Q: What does PBEsol give for AlCo2Ni [No. 123]?
A: The electronic DOS in a window of about ±0.2 eV centered on the Fermi energy is 1.220 states/eV per atom, the mean carrier speed at the Fermi energy is 1.839 10⁵ m/s, the spin polarization near the Fermi level is -73.17 % and the largest local magnetic moment (spin contribution) is 1.333 μ_B.

Q: What does r2SCAN give for Co4Ga3Sn [No. 166]?
A: The polycrystalline transverse sound velocity is 2.725 km s⁻¹ and the Debye temperature from elastic wave velocities is 391.2 K.

Task: estimate the optB88-vdW result for Se6Ti2V [No. 12].
Answer: computed Eg 0.0 eV

Q: What does LDA give for Ca3Fe2O5Br2 [I4/mmm] (-4.5% biaxial strain in the (001) plane)?
A: The electronic DOS in a window of about ±0.4 eV centered on the Fermi energy is 0.423 states/eV per atom, the spin polarization near the Fermi level is -36.03 % and the largest local magnetic moment (spin contribution) is 2.815 μ_B.

Task: estimate the PET-OMAD-S (machine-learned potential) result for NaScAs2O7 [C2] (-1% biaxial strain in the (001) plane).
Answer: cell volume per atom 13 Å³/atom

Task: estimate the BEEF-vdW result for BiSeTeTl [No. 187].
Answer: cell volume per atom 35 Å³/atom

Task: estimate the rVV10 result for C2H7ClN4O4Se [No. 2].
Answer: electron effective mass m* 3.21 m0

Task: estimate the PBEsol result for Al3Co4Ir4Rh [No. 10].
Answer: electronic DOS in a window of about ±0.4 eV centered on the Fermi energy 1.190 states/eV per atom, spin polarization near the Fermi level -28.43 % and largest local magnetic moment (spin contribution) 1.118 μ_B

Task: estimate the r2SCAN result for PdTi5 [No. 123].
Answer: computed Eg 0.0 eV

Task: estimate the LDA (VWN) result for CrSSe [No. 156].
Answer: electronic DOS in a window of about ±0.2 eV centered on the Fermi energy 0.642 states/eV per atom, mean carrier speed at the Fermi energy 2.926 10⁵ m/s, spin polarization near the Fermi level 78.98 % and largest local magnetic moment (spin contribution) 2.223 μ_B

Q: What does PBEsol give for MgZnHfO4 [Cm] (remark: doubtful: two programs disagree under PBEsol)?
A: The refractive index at 193 nm is 1.944.

Task: estimate the PBEsol result for AlB5N4P2 [No. 146].
Answer: median optical transition energy E_med 6.718 eV

Q: What does r2SCAN give for In3Rh4Sc [No. 166] (+2.25% shear, axes [1-100] and [0001])?
A: The strain-induced change in total energy is 1.668 meV per atom and the shear component of the stress tensor is 1.370 GPa.

Task: estimate the PBEsol result for Ga6MnZn6 [No. 12].
Answer: computed Eg 0.0 eV

Q: What does PBEsol give for In5La4Se13 [No. 55] (cell parameters taken from La4In5S13)?
A: The Debye temperature from elastic wave velocities is 202.9 K.

Task: estimate the HSE06+D3 result for C4H8N2O3 [No. 4].
Answer: a-axis length 5.045 angstrom, lattice parameter b 6.671 angstrom, lattice parameter c 8.004 angstrom, calculated density 1.629 g/cc, mean nearest-neighbor separation 1.112 angstrom and conventional unit cell angle β 91.50 °
Experimentally, it has a = 5.062, b = 6.7, c = 8.054 Å (single crystal, 90 K, single-crystal X-ray diffraction, on the paper's own axes).

Q: What does PBEsol give for CsTaBr3 [P63/mmc]?
A: The cell volume per atom is 30 Å³/atom.

Task: estimate the r2SCAN result for In2SeSn [No. 38].
Answer: relative energy vs. I-42d ordering 56.98 meV per atom

Task: estimate the MACE-MPA-0 (machine-learned potential) result for Ga5In2P4Sb3 [No. 160].
Answer: enthalpy of formation -0.2 eV/atom

Q: What does r2SCAN give for BiNa2Tl [No. 59] (remark: doubtful: the k-points may have missed a band edge, or a crossing of bands)?
A: The hole effective mass mh* harmonically averaged over directions is 0.216 m0.

Task: estimate the PBEsol result for Cl6GeKV [No. 5] (90° spin-spiral state) (remark: doubtful).
Answer: ΔE vs. the state converged from a ferromagnetic initial guess 81.59 meV per V atom

Task: estimate the LDA result for AlBGa3Sb5 [No. 160] (+3% (0001) biaxial strain, out-of-plane dimension fixed).
Answer: computed Eg 0.0 eV

Q: What does r2SCAN give for O6Pb2TaZr [No. 225]?
A: The bulk elastic modulus is 185 GPa.

Q: What does PBEsol give for AgIn3NiRh [No. 38] (-1% (001) biaxial strain)?
A: The electronic DOS in a window of about ±0.2 eV centered on the Fermi energy is 0.420 states/eV per atom and the ⟨σ∥⟩ (tension positive) is -2.071 GPa.